Task: estimate the DFT-r2SCAN result for SbNO in P3<sub>2</sub> (remark: without LO-TO splitting).
Answer: highest optical phonon frequency at Γ 867 cm^-1

Task: estimate the mBEEF result for Zr<sub>3</sub>In in P6<sub>3</sub>/mmc.
Answer: heat of formation -0.30 eV/atom

Q: What does SevenNet-0 (machine-learned potential) give for hexagonal close-packed nickel (remark: without LO-TO splitting)?
A: The highest optical phonon frequency at Γ is 324 cm^-1.

Task: estimate the DFT (LDA) result for Zr<sub>4</sub>InC<sub>2</sub>S in P-6m2.
Answer: heat of formation -1.18 eV/atom

Task: estimate the DFT (LDA) result for platinum monoboride in P6<sub>3</sub>/mmc.
Answer: atomic volume 10.7 Å^3/atom
When PtB (P63/mmc) is measured, the volume is 9.91 Å³/atom (diffraction).

Q: What does SevenNet-l3i5 (machine-learned potential) give for BaCaN<sub>4</sub> in C2?
A: The atomic volume is 16.3 Å^3/atom.

Q: What does optB88-vdW give for TaSi<sub>2</sub>C<sub>3</sub> in P6<sub>3</sub>mc?
A: The atomic volume is 11.7 Å^3/atom.

Task: estimate the BEEF-vdW result for Mg4Sc4ZnNi in Cmmm.
Answer: heat of formation -0.19 eV/atom

Task: estimate the PET-MAD-S 1.6 (machine-learned potential) result for B<sub>2</sub>NAs in I-42d.
Answer: heat of formation -0.14 eV/atom

Q: What does DFT-r2SCAN give for ScHfZnGa in P4mm (remark: doubtful)?
A: The ħω_p,ab is 2.325 eV.

Q: What does PBEsol on HSE06 bands + spin-orbit coupling give for NaLi2As in Fm-3m?
A: The isotropically averaged electron mobility μ<sub>e</sub> at 300 K is 137.8 cm²/(V s) and the hole mobility μ<sub>h</sub> at 300 K (averaged over directions) is 59.79 cm²/(V s).

Q: What does DFT-r2SCAN give for VCrC in P3m1 (on the lattice of HfCrC) (remark: doubtful: the cells may be in different spin or electronic states, so their differences needn't come from the stated change; without LO-TO splitting)?
A: The highest optical phonon frequency at Γ is 573 cm^-1.